With HSE06@PBE, we obtain for 4H-stannic selenide a computed smallest direct gap of 1.119 eV. As measured, SnSe2 (CdI2 type (C6), P-3m1) has a smallest direct gap of 1.62 eV (direct transition, optical absorption). Calculations on a (001) film of MgO (about 10 Å thick, with Ge for the outermost Mg) with WC yield a computed smallest direct gap of 2.569 eV. Calculations on the wurtzite aluminium nitride(10-10) surface (film 8.1 angstroms in thickness) with HSE06+D3(BJ)-ATM yield a computed smallest direct gap of 3.851 eV. When bulk AlN (2H, P63mc) is measured, the band gap is 6.2 eV (300 K). With HSE06@PBE, we obtain for the Al1 Ga1 N2(010) surface [Pmc21] (film 5.5 angstroms in thickness) a computed smallest direct gap of 3.554 eV. With LAK, we obtain for magnesium germanium nitride (MgGeN2) [P3m1] a computed smallest direct gap of 0.959 eV. In experiments on MgGeN2 (Pna21), the band gap is 4.28 eV (film, optical transmittance). Calculations on the (100) surface of HfGeO4 [Cmmm] (13.1 Å film) with HSE06@PBE yield a computed smallest direct gap of 2.654 eV. With PBE0@PBE, we obtain for the (100) face of zirconium(IV) oxide (ZrO2) [P42/nmc] (film 3.6 angstroms in thickness) a computed smallest direct gap of 6.230 eV. Experimentally, ZrO2 (tetragonal, P42/nmc) has a smallest direct gap of 5.87 eV (film, nanostructure, 5 nm layers in Al2O3 nanolaminate, Al2O3 absorption subtracted, optical transmission and reflection). With HSE06@PBE, we obtain for the (10-10) surface of CdS [P63/mmc] (13.2 Å film) a computed smallest direct gap of 1.272 eV. In the lab, bulk CdS (hexagonal, P63mc) shows a band gap of 2.42 eV.